DFT results

According to DFT (PBE), GaCr3B4 [Pmmm] ((001) biaxial strain, ε = +2.4%) has an electronic density of states near the Fermi level (within about 0.2 eV) of 0.595 states/eV per atom. According to DFT (LDA), Pt4GeSi3 [Pm] ((100) biaxial strain, ε = -3.6%) has a volume per atom of 14.7 Å³ per atom. According to LAK, Ti2S3Se [P3m1] (remark: doubtful) has an electronic density of states near the Fermi level (within about 0.2 eV) of 0.141 states/eV per atom. At the LAK level, L12 PtNi3 [Pm-3m] (remark: doubtful) shows a volume per atom of 12.5 Å³ per atom. At the DFT (LDA) level, nickel monoselenide (NiSe) [F-43m] shows an electronic density of states near the Fermi level (within about 0.2 eV) of 1.015 states/eV per atom. According to DFT (PBEsol), BiS2 [C2/m] (+1.6% uniaxial strain along [100]) has an elastic strain energy of 1.539 meV atom⁻¹ and an applied uniaxial stress (σ > 0 for tension) of 1.366 GPa. At the GLLB-SC level, SnSiO4 [P21/c] (-2.4% biaxial strain in the (001) plane) shows an electron band mass of 0.37 m_e. At the DFT (PBEsol) level, Nb2ZrHfO8 [Pmm2] (external pressure of 7.5 GPa) (remark: doubtful) shows an electronic density of states near the Fermi level (within about 0.4 eV) of 0.519 states/eV per atom. At the DFT (PBE) level, tr3-calcium disilicide (under biaxial strain of +2.4% in the (0001) plane, other dimensions fixed) (remark: without LO-TO splitting) shows a highest-frequency Γ mode without LO–TO splitting of 379 1/cm. When unstrained CaSi2 (layered Zintl phase, R-3m) is measured, the highest zone-centre phonon is 415 cm⁻¹ (powder, Raman spectroscopy). According to PBE+D3(BJ), MoWS2Se2 [Pm] (ε_[100] = +4.5%, uniaxial) has an elastic strain energy of 21.47 meV atom⁻¹ and an applied uniaxial stress (σ > 0 for tension) of 8.029 GPa. According to hybrid DFT (HSE06), InS [C2/m] (+3% biaxial strain in the (010) plane) has a computed lowest direct bandgap of 1.692 eV. Experimentally, unstrained InS (β, orthorhombic) has a smallest direct gap of 2.58 eV. At the PBE+rVV10L level, Au4MnO4 [I-42m] (+1.5% uniaxial strain along [001]) shows a magnetic moment per atom of 0.08 μ_B/atom.